According to hybrid DFT (HSE06), ordered Ga0.75Al0.25P (P3m1, no. 156) has a calculated min. direct gap of 2.340 eV.
Experimentally, unstrained CdSe0.2Te0.8 (alloy, F-43m) has a band gap of 1.43 eV (photoluminescence). At the HISS level, ordered CdSe0.2Te0.8 (R3m, no. 160) (lattice fixed to that of Hg5SeTe4) shows a calculated min. direct gap of 1.566 eV.
At the HSEsol level, CsPbCO3F (P-6m2, no. 187) shows a calculated min. direct gap of 4.935 eV.
At the DFT-PBEsol level, B3 BeS (pressure: 3 GPa) shows a calculated min. direct gap of 5.543 eV.
According to r2SCAN+SOC, the rubidium lanthanum tin bromide RbLaSnBr6 (P312, no. 149) (-1% equibiaxial strain in (11-20)) has a calculated min. direct gap of 3.319 eV.
Experiment gives unstrained ZnS (2H, P63mc) a band gap of 3.91 eV (2 K, gap at Gamma). According to M06-SX, wurtzite ZnS (P6_3mc, no. 186) (uniaxially strained by +2.4% along [11-20]) has a calculated min. direct gap of 3.486 eV.
At the HSEsol level, Cd3HgS2Te2 (P3m1, no. 156) (uniaxially strained by +2% along [0001]) shows a calculated min. direct gap of 0.355 eV, a total energy per atom referenced to zero strain of 1.749 meV/atom and a uniaxial stress (tension positive) of 1.317 GPa.
According to rSCAN, SnGe2Br6 (C2/m, no. 12) has a calculated min. direct gap of 2.173 eV.
According to hybrid DFT (HSE06), the sodium bismuth tin oxide NaBiSn2O6 (R3, no. 146) has a calculated min. direct gap of 4.206 eV.
According to M06-2X, Hg6S2SeTe3 (P3m1, no. 156) has a calculated min. direct gap of 1.719 eV.
At the rMS-RPBEl level, SnGe4Si (Imm2, no. 44) (pressure: 3 GPa) shows a calculated min. direct gap of 0.251 eV.
In experiments on unstrained MgTe (F-43m), the band gap is 3.5 eV (quoted in the Experimental column of Table 1). According to hybrid DFT (HSE06), NiAs-type MgTe (+1.5% equibiaxial strain in (11-20)) has a calculated min. direct gap of 2.653 eV.
At the B3PW91 level, Ga4B3P7 (R3m, no. 160) shows a calculated min. direct gap of 2.344 eV.
At the HISS level, Ca6S5Se (C2/m) (-3% uniaxial strain along [100], other dimensions held) shows a calculated min. direct gap of 4.332 eV.
At the GW (G0W0@r2SCAN) level, the tin zirconium chloride SnZrCl6 (R-3, no. 148) shows a calculated min. direct gap of 4.077 eV.
According to revTPSS, Be3Hg2ZnSe6 (P3m1) (on the lattice of Be3Hg2ZnS6) has a calculated min. direct gap of 0.224 eV.
According to mBJ, Zn4SSe2Te (P3m1, no. 156) has a calculated min. direct gap of 1.730 eV.
According to hybrid DFT (HSE06), Al2CO (P-4m2, no. 115) has a calculated min. direct gap of 2.308 eV.
According to DFT-PBEsol, LiIn2SbTe2 (I-4m2, no. 119) (ε_biax = +1.5% in the (110) plane, all other strains zero) has a calculated min. direct gap of 0.297 eV.
As measured, unstrained CdO (rocksalt, Fm-3m) has a smallest direct gap of 2.3 eV (optical band gap). At the hybrid DFT (HSE06) level, CdO (R3m) (-2% uniaxial strain along [0001]) shows a calculated min. direct gap of 1.076 eV, a total energy per atom referenced to zero strain of 1.378 meV/atom and a uniaxial stress (tension positive) of -1.292 GPa.
According to DFT (r2SCAN), the gallium aluminum antimonide GaAl5Sb6 (P-4m2, no. 115) has a calculated min. direct gap of 1.271 eV.
According to r2SCANh, the potassium platinum selenide KPt2Se3 (R-3m, no. 166) has a calculated min. direct gap of 1.599 eV.
According to B3LYP, In2SbAsS6 (Pmn2_1, no. 31) has a calculated min. direct gap of 2.467 eV.
According to M06-HF, C40 WSi2 (+1.6% [11-20] uniaxial strain, lateral dimensions fixed) has a calculated min. direct gap of 5.808 eV.
At the DFT (r2SCAN) level, the indium gallium aluminum arsenide InGa2Al2As5 (I-4m2, no. 119) (uniaxially strained by -1.5% along [110]) shows a calculated min. direct gap of 1.078 eV.
According to DFT (r2SCAN), In3AlSbPAs2 (Cm, no. 8) has a calculated min. direct gap of 0.211 eV.
According to HSE06+D3(BJ), Mo2SSe2Te (R3m, no. 160) (+2.4% equibiaxial strain in (0001)) has a calculated min. direct gap of 0.731 eV.
According to rev-vdW-DF2, Cd2AsCl (I-42d) has a calculated min. direct gap of 0.547 eV.
At the revTPSS level, the barium strontium calcium selenide Ba2SrCaSe4 (P2/m, no. 10) shows a calculated min. direct gap of 2.018 eV.
According to evGW0@r2SCAN, MgTiRhTl (F-43m) has a calculated min. direct gap of 1.229 eV.
According to DD-RSH-CAM, the molybdenum sulfide MoS3 (P6_3, no. 173) has a calculated min. direct gap of 0.960 eV.
According to evGW@r2SCAN, SO3 (P2_1/c, no. 14) (+3% equibiaxial strain in (010)) has a calculated min. direct gap of 10.51 eV.